At the PET-OMat-S (machine-learned potential) level, orthorhombic V₇TaN₈ (Fmm2) shows a shear modulus (VRH average) of 248.8 GPa and an aggregate Young's modulus Y (VRH) of 602.7 GPa.

At the LDA level, cubic WRb₄S₄ (P4̄3m) shows an electronic DOS in a window of about ±0.2 eV centered on the Fermi energy of 1.091 states/eV per atom.

At the PBEsol level, tetragonal Al₃YLa₂O₉ (P4/mmm) (-0.75% biaxial strain in the (001) plane) (remark: doubtful) shows a hole effective mass (harmonic mean over directions) of 0.933 mₑ.

At the PBEsol level, pyrochlore Ti₂La₂O₇ (Fd3̄m) shows a volume per atom of 12.7 Å³ per atom. Experiment gives Ti2La2O7 (P21) a volume of 12.65 Å³/atom (diffraction).

According to rev-vdW-DF2, trigonal Si₃C₂Ge (P3m1) (at 6 GPa) (remark: doubtful: the average over energy may be far from the value at the Fermi level itself, and can even change the other way) has an electronic DOS in a window of about ±0.4 eV centered on the Fermi energy of 0.213 states/eV per atom.

According to PBEsol, Zr3Cu4Ge2 (P-62m) (-1% uniaxial strain along [1-100]) has a volume per atom of 15.5 Å³ per atom.

At the LDA level, trigonal Ge₂Sc₂Te₅ (P3̄m1) shows a lowest q = 0 optical phonon frequency ν_opt (minus sign if imaginary) of 38.67 1/cm.

According to PBE+U, Tl5VF9 (Pmc21) has a unit-cell parameter a of 7.937 angstrom, a lattice constant b of 11.42 angstrom and a lattice parameter c of 6.795 angstrom.

According to CHGNet 0.3.0 (machine-learned potential), orthorhombic MoW₂Si₆ (C222) has a volume per atom of 13.6 Å³ per atom.

At the LDA level, cubic GaIn₃As₄ (P4̄3m) (remark: doubtful; without LO-TO splitting) shows a highest Γ-point phonon frequency of 230 1/cm.

According to PBEsol, monoclinic Na₂H₂OSe (Pm) has a volume per atom of 15.7 Å³ per atom.

At the PBEsol level, cubic InB₃As₄ (P4̄3m) (remark: doubtful) shows a Vickers hardness HV from an empirical formula of 8.694 GPa, a polycrystalline longitudinal elastic wave velocity vl of 5.747 km s⁻¹, a speed of sound (shear waves, polycrystal) of 3.244 km s⁻¹ and a Debye temperature from elastic wave velocities of 418.1 K.